DFT results

Formula; Space group; experiment; Functional; Result
CaPd2Bi2; P21/m; -; r2SCAN meta-GGA; "average Bader charge of Ca 1.44 e; average Bader charge of Pd -0.72 e; average Bader charge of Bi 0.00 e"
Zr3Cu5; P4/mmm; -; r2SCAN meta-GGA; magnetization M 0.0 μB per atom
Mn3O(PO4)3; P2_1/m; -; r2SCAN+U; calculated density 3.42 g cm⁻³
SrPt3Ge; Cmcm; -; r2SCAN meta-GGA; "elastic stiffness C44 50.3 GPa; elastic stiffness C55 32.6 GPa; elastic stiffness C66 45.0 GPa"
HfZr2CoRh2Al3; Amm2; -; r2SCAN meta-GGA; "DOS at EF with SOC 0.52 per eV per atom; spin-orbit-corrected cohesive energy E_coh 5.56 eV/atom"
Pb2HfO6; P42/mnm; -; r2SCAN meta-GGA; "⟨V_Bader⟩(Pb) 13.8 Å³; ⟨V_Bader⟩(Hf) 10.1 Å³; ⟨V_Bader⟩(O) 14.1 Å³"
Sc4Te4Se; C2/m; -; r2SCAN+rVV10; incompressibility 54 GPa
Sr3NiFe2O9; P-3m1; -; r2SCAN+U; "energy width ΔE of the hyperbolic window 0.00 eV; interband ε2 averaged over 800–2500 nm 11"
YZnAl4; Cmcm; -; r2SCAN meta-GGA; "yttrium 4d occupation number per atom 2.4; centroid of the occupied Y 4d PDOS (EF = 0) -2.53 eV; zinc 3d occupation number per atom 9.9; centroid of the occupied Zn 3d PDOS (EF = 0) -8.46 eV; aluminum 3p occupation number per atom 2.3; centroid of the occupied Al 3p PDOS (EF = 0) -3.86 eV"
PdIn6Sb2; P-62m; -; r2SCAN+rVV10; "unscreened Drude ħω_p 5.03 eV; minimum unscreened ħω_p over polarizations 4.89 eV; lowest bulk plasmon energy 12.39 eV; Q_LSP (−ε′/ε″) at 633 nm 0.86; fraction of incident sunlight absorbed by an opaque specimen 24 %; light transmittance τv of a 10 nm layer 14 %"
Fe15Rh; Pm-3m; -; r2SCAN meta-GGA; "CIE 1976 lightness 78; a* coordinate in CIELAB color space 0.00; b* coordinate in CIELAB colour space 4; CIE 1976 a,b chroma 4"
kröhnkite-type Na2Mn(SO4)2·2H2O; -; -; r2SCAN+U shifted to the HSE06 gap; "threshold energy for direct absorption of 1 per micrometer 6.54 eV; theoretical offset of the absorption onset above the band gap 0.59 eV; threshold energy for direct absorption of 10 per micrometer 8.60 eV; direct-transition absorption coefficient α(589 nm) 0.00 per μm; ideal PCE at 0.5 μm absorber thickness (direct transitions only) 0.0 %"
BiCuOS; C222_1; BiCuOS (tetragonal ZrCuSiAs type, P4/nmm): band gap 1.1 eV (powder, 300 K, UV-Vis diffuse reflectance); r2SCAN meta-GGA; theoretical E_gap 1.1 eV
tetragonal PdO; P42/mmc; -; r2SCAN meta-GGA; "ε″ (interband, 0.5 eV) 4.6; ε″ (interband, 0.75 eV) 1.6; ε″ (interband, 1 eV) 0.96; ε″ (interband, 1.25 eV) 0.92; ε″ (interband, 1.5 eV) 3.7; ε″ (interband, 2 eV) 11"
CrAu3; Pmmn; -; r2SCAN meta-GGA; "free-carrier plasma frequency 3.64 eV; RMS Fermi velocity 5.69 ×10⁵ m/s; resistivity–mean free path product (ρλ) 22.6 ×10⁻¹⁶ Ω m²; minimum plasma frequency 3.37 eV; maximum plasma energy ħω_p 3.94 eV; resistivity–mean free path product along the best axis 19.5 ×10⁻¹⁶ Ω m²"
Hf3C2N; Immm; -; r2SCAN meta-GGA; density of states at the Fermi level 0.17 per eV per atom
Ti3PtO; I4/mcm; -; r2SCAN meta-GGA; "energy width ΔE of the hyperbolic window 0.00 eV; interband ε2 averaged over 800–2500 nm 38"
Na4P4O8N4H4·2H2O; C2/c; -; r2SCAN meta-GGA; "phosphorus 3p occupation number per atom 1.3; occupied P 3p band centre relative to the VBM -5.58 eV; oxygen 2p occupation number per atom 5.1; occupied O 2p band centre relative to the VBM -2.65 eV; nitrogen 2p occupation number per atom 4.5; occupied N 2p band centre relative to the VBM -4.34 eV"
Tl2CrPu3O12; C2/m; -; r2SCAN+U; "principal component of the electric field gradient at the thallium site -7.17 ×10²¹ V/m²; asymmetry parameter of the electric field gradient at Tl 0.28; principal component of the electric field gradient at the chromium site 4.81 ×10²¹ V/m²; asymmetry parameter of the electric field gradient at Cr 0.02; magnitude of CQ(Cr) 17.5 MHz; max. NQR freq. (Cr) 8.73 MHz"
NiGaTeO6; P-31c; -; r2SCAN+U; "tellurium 5s occupation number per atom 0.7; occupied Te 5s band centre relative to the VBM -9.64 eV; tellurium 5p occupation number per atom 1.2; occupied Te 5p band centre relative to the VBM -5.49 eV; oxygen 2p occupation number per atom 4.9; occupied O 2p band centre relative to the VBM -2.86 eV"
La3Ga4Sn2; C2/m; -; r2SCAN meta-GGA; DOS at EF with SOC 0.34 per eV per atom
BaB2S4; Cc; -; r2SCAN meta-GGA; "electron DOS mass mde 2.2 m_e; CB effective density of states at 300 K 8e+19 per cm³; spacing of the two lowest CBs 0.53 eV; hole mass 3.2 m_e; m*_DOS,h 4.4 m_e; effective density of states for holes at T = 300 K 2.3e+20 per cm³"
HfRu4Sn3; I4/mmm; -; r2SCAN meta-GGA; "principal component of the electric field gradient at the hafnium site -1.36 ×10²¹ V/m²; asymmetry parameter of the electric field gradient at Hf 0.00; magnitude of CQ(Hf) 111 MHz; max. NQR freq. (Hf) 23.8 MHz; principal component of the electric field gradient at the ruthenium site 0.68 ×10²¹ V/m²; asymmetry parameter of the electric field gradient at Ru 0.53"
Y4ZnSe2; C2/m; -; r2SCAN+rVV10; "average Bader charge of Y 1.36 e; average Bader charge of Zn -2.14 e; average Bader charge of Se -1.64 e"
LiPdPtGa; I-4m2; -; r2SCAN meta-GGA; volume 14 A^3/atom
Y2AgGa; Fm-3m; -; r2SCAN meta-GGA; "elastic stiffness C11 114 GPa; elastic stiffness C12 51.9 GPa; elastic stiffness C44 39.6 GPa"
Ca2AcPaP4; P2/m; -; r2SCAN+rVV10 shifted to the HSE06 gap; "long-wavelength index of refraction 3.41; ion-clamped dielectric constant 11.6; real refractive index (589 nm) 3.48; zero-frequency electronic birefringence Δn(0) 0.238; birefringence at 589 nm 0.932; threshold energy for direct absorption of 1 per micrometer 1.02 eV"
C8H12BrN3O3S; P21; -; r2SCAN+rVV10; "⟨V_Bader⟩(C) 7.6 Å³; ⟨V_Bader⟩(H) 4.9 Å³; ⟨V_Bader⟩(O) 15.7 Å³; ⟨V_Bader⟩(N) 13.0 Å³; ⟨V_Bader⟩(S) 25.9 Å³; ⟨V_Bader⟩(Br) 40.1 Å³"
La3Au4Zn4; Immm; -; r2SCAN meta-GGA; "ε″ (interband, 0.5 eV) 94; ε″ (interband, 0.75 eV) 65; ε″ (interband, 1 eV) 40; ε″ (interband, 1.25 eV) 25; ε″ (interband, 1.5 eV) 18; ε″ (interband, 2 eV) 12"
Rh3IrGa4; P4/mmm; -; r2SCAN meta-GGA; "free-carrier plasma frequency 5.05 eV; RMS Fermi velocity 5.86 ×10⁵ m/s; resistivity–mean free path product (ρλ) 14.4 ×10⁻¹⁶ Ω m²"
Ba3SbP; P2_1/c; -; r2SCAN+rVV10; "shear modulus of elasticity 13.4 GPa; Young's modulus E 34.7 GPa; Poisson ratio (ν) 0.29; calculated density 4.75 g cm⁻³; bulk modulus of elasticity 25.7 GPa; universal anisotropy index A^U 1.6"
Ca2LaGaN; P4/mmm; -; r2SCAN meta-GGA; "lanthanum 5d occupation number per atom 2.0; centroid of the occupied La 5d PDOS (EF = 0) -1.56 eV; lanthanum 4f occupation number per atom 0.2; centroid of the occupied La 4f PDOS (EF = 0) -1.32 eV; gallium 4s occupation number per atom 1.5; centroid of the occupied Ga 4s PDOS (EF = 0) -5.34 eV"